Computed values

[HSE06@PBE] orthorhombic Sb2Se3 (Pnma), sheet, 2 layers: ionization energy = 5.32 eV; vs experiment: Sb2Se3 (orthorhombic, Pbnm setting, Pnma): ionisation energy 5.13 eV ((100) face, XPS valence band edge and secondary electron cut-off)
[DFT (LDA)] HgGeS (P3m1), (11-20) surface, 8.9 Å film (remark: doubtful: it includes the strain energy of another functional's geometry): surface energy = 0.22 J/m²
[DFT-PBEsol] Cd5S2Se3 (I-4m2), (100) surface, 6.3 Å film: electron affinity = 4.15 eV
[DFT-PBEsol] Tl2CdTiO4 (I-4): onset of strong absorption (10 per μm) = 2.481 eV, reflectance at 589 nm = 23.23 %, refractive index at 589 nm = 2.860, extinction coefficient at 589 nm = 0.044, refractive index at 193 nm = 2.131, extinction coefficient at 193 nm = 1.714